Computed values

When B$_3$Dy$_3$K$_2$O$_{10}$ (Cm, no. 8) (temperature: 300) is calculated with PET-OMat, anharmonic (SCPH), on a structure that the potential relaxed and DFT didn't, the degree of anharmonicity σ at 300 K from SCPH with a machine-learning interatomic potential, neglecting zero-point vibrations is 0.22.
When Al$_3$PS$_3$ (Pmm2, no. 25) is calculated with optB86b-vdW, the mean atomic volume is 21.4 Å3/atom.
Measurements on HgO2Sr (P3221) find a volume of 20.14 Å³/atom (diffraction). We ran r2SCAN on HgO$_2$Sr (R$\bar{3}$m, no. 166) and found that its mean atomic volume is 20.2 Å3/atom.
We ran PBEsol on Ti2CdC (P63/mmc) and found that its ρ$_{ph}$(300 K) along the most conductive axis is 13.14 uOhm cm, its resistivity anisotropy ρ$_{max}$/ρ$_{min}$ is 4.47, its electron-phonon resistivity at 77 K in the Ziman approximation is 2.31 uOhm cm, its phonon-limited (1/ρ)(dρ/dT) at T = 300 K is 0.40 % per K, its τ$_{Drude}$(300 K) is 16.6 fs and its plasma frequency (PBEsol) is 4.07 eV.
We ran r²SCAN+rVV10 on F$_3$IO (P2$_1$2$_1$2$_1$, no. 19) and found that its heat of formation is -1.33 eV/atom.
We ran r2SCAN on BBa$_2$F$_2$NaO$_3$ (P$\bar{4}$2$_1$m, no. 113) and found that its mean atomic volume is 15.1 Å3/atom.
We ran r²SCAN+rVV10 on CsHgSe$_3$Y (Cmcm, no. 63) and found that its low-frequency dielectric constant is 12.6.
When NaLi(NO3)2 (Pc) is calculated with r2SCAN, the low-frequency dielectric constant is 8.1.
When BTiV (P$\bar{6}$2m, no. 189) is calculated with r2SCAN, the mean atomic volume is 11.6 Å3/atom.
We ran r²SCAN, of the electrons alone, at long wavelengths on InNaS$_2$ (R$\bar{3}$m, no. 166) and found that its refraction index is 2.311 and its double refraction is 0.323.
When tetragonal LaO$_4$V is calculated with r²SCAN, of the electrons alone, at long wavelengths, the refraction index is 1.978 and the double refraction is 0.207.
When Li3MgPd2Ge2 (P3m1) is calculated with r2SCAN, the net magnetization is 0.00 μB per atom.